Computed values

r2SCAN gives Mn$_3$PtN (P$\bar{4}$m2, No. 115) a D(E) averaged from about 0.4 eV below to about 0.4 eV above E$_F$ of 0.422 states/eV per atom, a Voigt–Reuss–Hill shear modulus of 78.79 GPa, a Young's modulus (Voigt–Reuss–Hill average) of 198.9 GPa, an elastic constant C$_{11}$ of 257.8 GPa, an elastic constant C$_{12}$ of 69.03 GPa and an elastic constant C$_{13}$ of 85.29 GPa.
HSE06 gives SrAg$_6$As$_2$ (P4/mmm, No. 123) a D(E) averaged from about 0.2 eV below to about 0.2 eV above E$_F$ of 0.217 states/eV per atom.
r2SCAN predicts that Sr$_2$Ti$_2$O$_5$ (Pmmm, No. 47) has a D(E) averaged from about 0.2 eV below to about 0.2 eV above E$_F$ of 0.343 states/eV per atom.
LDA predicts that PdTe2Br6 (P-1) (at 6 GPa) (remark: doubtful: the gap is so narrow that the bands may be inverted) has an electron effective mass of 0.39 m₀.
PBEsol gives ordered Cd$_{0.25}$Hg$_{0.75}$Te (R3m, No. 160) a compression modulus of 42 GPa.
r2SCAN gives ordered Hf$_{0.5}$Zr$_{0.5}$ZnGa$_2$ (I4/mmm, No. 139) a computed energy band gap of 0.00 eV.
PET-OMat-S (machine-learned potential) predicts that Ba$_3$Ge$_2$Si$_2$ (Immm, No. 71) has a formation energy from the elements of -0.47 eV per atom.
PBEsol predicts that CrMg$_6$ (Fm$\bar{3}$m, No. 225) (remark: not the ground state; doubtful) has a DOS spin polarization near E$_F$ of -41.95 %.
PBEsol+SOC gives YbMn$_2$Ge$_2$ (I4/mmm, No. 139) (remark: not the ground state; 4f moments left out) a net magnetization of 0.79 μB/atom.
PBEsol predicts that VCuAl (P4/nmm, No. 129) (-1% biaxial strain in the (100) plane) has a V/N of 13.0 Å³/atom.
r2SCAN predicts that FeB-type TiSi (Pnma) (+1.2% shear strain between [001] and [100]) has a mean NN distance of 2.476 angstrom, a distance from titanium to the closest atom in its first coordination shell of 2.556 angstrom and a longest Ti bond length in the first coordination shell of 2.768 angstrom.
r2SCAN predicts that TaNbCo (P4/nbm, No. 125) has a formation energy from the elements of -0.15 eV per atom.
PBEsol gives Cd$_2$Hg$_3$ZnS$_6$ (Cm, No. 8) (at 2 GPa) a V/N of 23.4 Å³/atom.
rev-vdW-DF2 gives ZrSe$_2$O$_6$ (P$\bar{3}$m1, No. 164) (+3% biaxial strain in the (0001) plane, other dimensions held) (remark: doubtful) an electron effective mass of 0.80 m₀.
r2SCAN predicts that InPF$_6$ (R$\bar{3}$, No. 148) has a computed energy band gap of 5.08 eV.
r2SCAN predicts that Tl$_2$MnSnTe$_4$ (I$\bar{4}$2m, No. 121) (-2% biaxial strain in the (001) plane) has a net magnetization of 0.00 μB/atom.
TM gives Ir$_3$Sn$_7$ (Im$\bar{3}$m, No. 229) a R(589 nm) of 55.21 %, a n(589 nm) of 5.195, an extinction coefficient κ (λ = 589 nm) of 2.832, a n(193 nm) of 1.149 and an extinction coefficient κ (λ = 193 nm) of 2.696.
In experiments on CaAuBi (F-43m), the volume is 26.80 Å³/atom (diffraction). PBEsol predicts that CaAuBi (P6$_3$mc, No. 186) has a V/N of 25.5 Å³/atom.
rev-vdW-DF2 gives B1 tantalum(IV) carbide a computed energy band gap of 0.00 eV.
r2SCAN predicts that CaMgZn$_2$Al$_2$ (P$\bar{3}$m1, No. 164) has a D(E) averaged from about 0.2 eV below to about 0.2 eV above E$_F$ of 0.336 states/eV per atom.
LDA predicts that Bi2Ir2O7 (Fd-3m) has a D(E) averaged from about 0.4 eV below to about 0.4 eV above E$_F$ of 0.326 states/eV per atom.
LDA gives TaSe$_2$ (tantalum(IV) selenide) (Fmm2, No. 42) (-1% biaxial strain in the (010) plane) a D(E) averaged from about 0.2 eV below to about 0.2 eV above E$_F$ of 0.815 states/eV per atom and a mean Fermi speed of 2.632 10⁵ m/s.
MACE-MPA-0+D3(BJ) (machine-learned potential) gives CaPbP$_2$O$_8$ (C2/c, No. 15) a V/N of 13.5 Å³/atom.
As measured, NbS2 (phase not stated) has a formation enthalpy of -356 kJ/mol (298.15 K). rVV10 predicts that 2H-NbS2 (P63/mmc) has a formation energy from the elements of -1.16 eV per atom.
PET-OMAD-S (machine-learned potential) gives PbZnSnS$_3$ (P3m1, No. 156) (remark: doubtful: the cell is unstable against strain in DFT) an elastic constant C$_{44}$ of 31.68 GPa, a ν$_H$ of 0.371, a longitudinal wave speed c$_L$ in a polycrystal of 3.705 km/s, an isotropic aggregate V$_S$ of 1.680 km/s and a Θ$_D$ (elastic) of 203.3 K.
BLYP predicts that Pt$_3$Ni$_3$Cd$_2$ (Pmmm, No. 47) (spins ferromagnetic) (remark: doubtful: it includes the strain energy of another functional's geometry) has a formation energy from the elements of 0.04 eV per atom.
PBEsol gives VMoFe (P4/nmm, No. 129) (on the lattice of VCrFe) a net magnetization of 0.44 μB/atom.
PET-OMat-S (machine-learned potential) predicts that Ga$_5$Bi$_2$AsSb$_2$ (I$\bar{4}$m2, No. 119) has an elastic constant C$_{44}$ of 33.53 GPa, a ν$_H$ of 0.240, a longitudinal wave speed c$_L$ in a polycrystal of 3.551 km/s, an isotropic aggregate V$_S$ of 2.078 km/s and a Θ$_D$ (elastic) of 220.4 K.
r2SCAN gives TlGeTe$_3$ (P2$_1$/m, No. 11) (at 0.5 GPa) (remark: doubtful: the cells may differ in a second way, such as a distortion that only some of them made, so their differences needn't come from the stated change) a V/N of 30.6 Å³/atom.
LDA predicts that MoFe3 (Cmcm) has a net magnetization of 1.30 μB/atom.
r2SCAN gives Fe7V6 (R-3m) (remark: doubtful) a D(E) averaged from about 0.4 eV below to about 0.4 eV above E$_F$ of 0.957 states/eV per atom, a DOS spin polarization near E$_F$ of 9.98 % and a largest atomic spin magnetic moment of 2.142 Bohr magnetons.
AM05 gives Ge$_2$HgS$_2$Te (P$\bar{3}$m1, No. 164) (at 1.5 GPa) a D(E) averaged from about 0.2 eV below to about 0.2 eV above E$_F$ of 0.102 states/eV per atom.